crystal, space group, system, functional, remark, result, experiment
nickel molybdenum oxide (NiMo₂O₆), P4₂/mnm, -, r2SCAN+U, -, volume 11.0 Å³ per atom, -
zinc chromium fluoride (ZnCrF₄), P1̄, -, r2SCAN+U, -, density 3.80 g/cm³; energy relative to competing phases 72 meV atom⁻¹, -
lutetium iridium oxide (Lu₂IrO₅), C2/m, -, r²SCAN, the magnetic order is undecided, total magnetic moment per atom 0.12 μB per atom, -
YSbSe, P4/nmm, (112) surface, r2SCAN+D4, -, surface energy per unit area 0.72 J m⁻², -
V-Ga compound VGa, P4/mmm, -, r²SCAN, -, maximum on-site magnetic moment 1.09 Bohr magnetons; volume magnetization μ0M 0.00 T; Fermi-level spin polarization magnitude 0.00 %, -
CaSn2Se4F2, R-3m, -, r²SCAN, -, volume 23.3 Å³ per atom, -
FrNdCdPo3, Cmcm, -, HSE, 4f levels left out, computed energy band gap 1.52 eV, -
Ti3MoMn6Al2, P3m1, "double counting: fixed, bands: pbesol, kelvin: 600", "PBEsol+DMFT at 600 K with a fixed double counting, paramagnetic", -, band gap of the paramagnetic state from DMFT 0.0 eV; DMFT mass enhancement 2.16; Sommerfeld constant per formula unit calculated within DMFT 79.1 mJ/(mol K²); largest long-lived local moment along one axis in paramagnetic DMFT 1.18 Bohr magnetons; largest equal-time local moment ⟨m_z²⟩^(1/2) from dynamical mean-field theory (DMFT) 2.36 Bohr magnetons, -
beta-CrPO₄, -, (111) surface, r2SCAN+U, -, surface energy per unit area 1.22 J m⁻², -
La-Sc-Ga compound La₂ScGa, I4/mmm, -, r²SCAN, -, density 5.33 g/cm³; energy relative to competing phases 52 meV atom⁻¹; cohesion energy 4.04 eV/atom; density of states at the Fermi level 0.84 per eV per atom, -
Sr₂YMn₂FeO₉, P3̄c1, -, r2SCAN+U, -, volume 11.2 Å³ per atom, -
hexagonal ReB₂, -, -, "r2SCAN, quasi-harmonic to first order", -, "average linear CTE at 300 K (r2SCAN) 3.9 10⁻⁶/K; r2SCAN average linear TEC in the range 300–1000 K 5.4 10⁻⁶/K; r2SCAN Grüneisen parameter γ at 300 K 1.38; αV BT (300 K, r²SCAN) 3.93 MPa/K", "linear thermal expansion coefficient 4.8 10⁻⁶/K (along c, 300 K, high-temperature X-ray powder diffraction)"
IrZn4C3, P-3m1, -, r²SCAN, -, total magnetic moment per atom 0.00 μB per atom, -
Ru₃Se₅F₂, P2₁/c, -, r2SCAN+rVV10, -, volume 17.1 Å³ per atom, -
TlTiTe2, P-3m1, "double counting: fixed, kelvin: 600", PBEsol+DMFT at 600 K with a fixed double counting, -, magnetic-ion contribution to the states at the poorer edge of the DMFT gap (0 if there is no gap or a wide band sets it) 0.00 %, -
gallium oxide (Ga₃O₄), Pnnm, -, r²SCAN, -, enthalpy of formation -1.98 eV/atom, -
MgCoPdO3, Cm, -, r2SCAN+U, the magnetic order is undecided, volume magnetization μ0M 0.57 T; energy change from FM to the most stable non-FM ordering 0.0 meV per magnetic atom, -
molybdenum silicide (MoSi), P2₁3, -, r²SCAN, -, density 7.19 g/cm³; energy relative to competing phases 107 meV atom⁻¹; cohesion energy 5.47 eV/atom; density of states at the Fermi level 0.61 per eV per atom, -
Ga2AlB3, P-1, no spin, r²SCAN, -, density 4.42 g/cm³; cohesion energy 4.59 eV/atom; density of states at the Fermi level 0.174 per eV per atom, -
lanthanum gold silicide (La₃Au₅Si₂), P6̄m2, -, r²SCAN, -, computed energy band gap 0.00 eV, -
yttrium aluminum antimonide (Y₃AlSb₄), P3m1, -, r2SCAN+rVV10, -, total magnetic moment per atom 0.00 μB per atom, -
Al3O4(OH), C2, -, r²SCAN, -, shear modulus 159 GPa; elastic modulus (E) 385 GPa, -
YScSe3, Pnma, -, r²SCAN, -, volume 24.3 Å³ per atom, -
Ga2RuO5, C2/m, -, r²SCAN, -, maximum on-site magnetic moment 1.11 Bohr magnetons; volume magnetization μ0M 0.00 T; energy change from FM to the most stable non-FM ordering -15 meV per magnetic atom, -